* yellow-phase CsSnI3 [Pnma]: revPBE+D3 cell parameter a 10.481 Å, lattice constant b 4.683 Å, c-axis lattice parameter 17.836 Å; vs measured: a = 10.35, b = 4.763, c = 17.684 Å (300 K, diffraction, on the paper's own axes)